[PBEsol] trigonal AlGa2P2Sb(11-20) slab in P3m1, No. 156, 4.0 Å slab: ionization energy = 5.4 eV
[PBEsol] CaMg2Sb2 in P-3m1, (0001) surface, 7.5 Å film: electron affinity (EA) = 2.6 eV
[PW91] Hf2SnSiO8 in I-4m2, neutral Hf vacancy (4-fold site), 24-atom cell: net spin magnetization integrated over the cell = 4 μ_B, maximum site-projected spin moment = 0.320 μ_B
[GFN1-xTB (tight binding)] orthorhombic MoNbS4 in Pmn2_1, No. 31: mean density of states in a window of roughly ±0.4 eV centred on E_F = 0.892 states/eV per atom, frequency of the highest optical mode at Γ in the computed cell = 344.1 cm⁻¹
[HSE06] tetragonal TlInSe2 (thallium indium diselenide) in I4/mcm, No. 140, (101)-oriented surface, 7.6 Å slab: electron affinity (EA) = 3.4 eV
[r2SCAN] ZrN in P63/mmc, neutral C interstitial, 36-atom cell, N-rich: defect formation energy = 4.4 eV
[PET-OMAD-S+D3(BJ) (machine-learned potential)] Bi2As2Se3Te3 in Pm: G_Hill = 22.90 GPa, modulus of elasticity (Hill average) = 59.80 GPa, frequency of the highest optical mode at Γ in the computed cell = 188.6 cm⁻¹
[r2SCAN] monoclinic ordered Cd0.4Hg0.2Zn0.4Te in Cm, No. 8: average distance between Cd and its 4 nearest neighbours = 2.825 Å, average distance between Hg and its 4 nearest neighbours = 2.835 Å
[PBE] CsCl-type AgSc(110) slab, 7.2 Å slab (remark: doubtful: it includes the strain energy of another functional's geometry): specific surface energy = 1.1 J/m²
[HSE06@PBE] monoclinic Ga3SeTe2 in C2/m, No. 12, 2D sheet, 1 ML: calculated minimum direct band gap = 2.077 eV; vs experiment: Ga3SeTe2 (alloy, C2/m): band gap 1.78 eV (nanostructure, room-temperature photoluminescence)
[vdW-DF-cx] trigonal S3SeSnTi in P3m1, No. 156, neutral point defect Sn_i, pure-element reservoirs, 24-atom supercell (remark: doubtful: it includes the strain energy of another functional's geometry): defect formation energy = 0.4 eV
[PBEsol] rhombohedral Co3Ru4(11-20) slab in R-3m, No. 166, 6.5 Å slab: calculated electronic band gap = 0.0 eV
[PBEsol] monoclinic CdHf4Pt in C2/m, No. 12: unit-cell edge length a = 11.71 Å, cell parameter along the b axis = 3.250 Å, cell parameter along the c axis = 6.487 Å, ρ = 14.27 g/cc, ⟨d_NN⟩ = 2.900 Å, conventional-cell β = 105.6 degrees
[PBEsol] CdSnAs2 in R-3m, In substituting for Sn, 1 in 7: energy of substitution = 0.1 eV
[optB86b-vdW] monoclinic As4Cl3P3 in Pc, No. 7, point defect Sb_P (site 1 of 3), sublattice concentration 1/12: calculated maximum bandgap in the neighbourhood of the Fermi energy = 0.596 eV, calculated occupied-unoccupied gap = 0.596 eV
[PBEsol] trigonal C2SiTa in P3m1, No. 156, point defect As_C (next to 3 Si and 1 Ta), 12.5% As doping: unit-cell edge length a = 3.256 Å, cell parameter along the c axis = 5.629 Å, mean distance between the dopant and its 4 nearest neighbours = 2.355 Å, ΔV/V (per-atom volumes) = 6.225 %
[r2SCAN] orthorhombic TiSi (titanium monosilicide) in Cmmm, No. 65, (010)-oriented surface, 10.3 Å slab: vacuum work function = 3.6 eV
[r²SCAN+D3(BJ)] monoclinic S8Sn3Zr in C2/m, No. 12: unit-cell edge length a = 24.44 Å, cell parameter along the b axis = 3.657 Å, cell parameter along the c axis = 6.369 Å, conventional-cell β = 104.3 degrees
[vdW-DF-cx] orthorhombic antimony selenide in Pnma, No. 62, neutral point defect V_Sb (6-fold site), 40-atom cell, Sb-rich growth conditions (remark: doubtful: it includes the strain energy of another functional's geometry): defect formation energy = 2.7 eV
[PBEsol+U] B4 zinc oxide, point defect N_O, 12.5% N doping: maximum site-projected spin moment = 0.376 μ_B
[PBE] IrCo in P63/mmc, (10-10) surface, 4.6 Å film (remark: not the ground state): specific surface energy = 2.2 J/m²
[LDA] zincblende gallium arsenide in F-43m, No. 216: volume per atom = 22 Å³ per atom; vs experiment: volume 22.59 Å³/atom (diffraction)
[rev-vdW-DF2] monoclinic ordered Sn0.5Ge0.5S0.5Se0.5 in P2_1/m, No. 11: mean interlayer spacing ⟨d⟩ = 11.29 Å
[PBEsol] hexagonal diamond tin in P6_3/mmc, No. 194, point defect As_Sn, sublattice concentration 1/36: energy of substitution = 0.5 eV
[PBEsol] GaAl4Sb5 in R3m, (11-20) surface, 8.7 Å film: electron affinity (EA) = 4.2 eV
[PBEsol] hexagonal AsBr2RbSn2 in P-6m2, No. 187, point defect S_Br, sublattice concentration 1/8 (remark: doubtful: the moment doesn't fit the electron count, so bands are partly filled on this k-mesh): calculated occupied-unoccupied gap = 0.000 eV
[PBEsol] Cu in Fm-3m, (111) surface, 16.5 Å film: ⟨d_NN⟩ = 2.511 Å, slab thickness d between the centres of the outermost atoms = 14.35 Å, minimum atomic pair distance r_min = 2.506 Å
[PBE] rocksalt indium nitride, neutral point defect H_i, 32-atom cell, In-rich growth conditions (remark: doubtful: it includes the strain energy of another functional's geometry): defect formation energy = 1.3 eV
[r2SCAN] GaAlBAs3 in P3m1, In substituting for Ga, 1 in 9: calculated maximum bandgap in the neighbourhood of the Fermi energy = 0.440 eV, calculated occupied-unoccupied gap = 0.440 eV
[SevenNet-0 (machine-learned potential)] orthorhombic Ge2IrPt(100) slab in Pmn2_1, No. 31, 5.5 Å slab: specific surface energy = 1.0 J/m²
[LDA] trigonal CdMnTe2 in P-3m1, No. 164 (remark: without LO-TO splitting): top zone-centre optical mode = 154 cm⁻¹
[PBEsol] GaS4Sb3Te2, 2D sheet: ⟨d_NN⟩ = 2.600 Å, distance between the outermost atomic planes = 6.173 Å, unit-cell edge length a = 3.888 Å, cell parameter along the b axis = 7.166 Å, average distance between S and its 3 nearest neighbours = 2.650 Å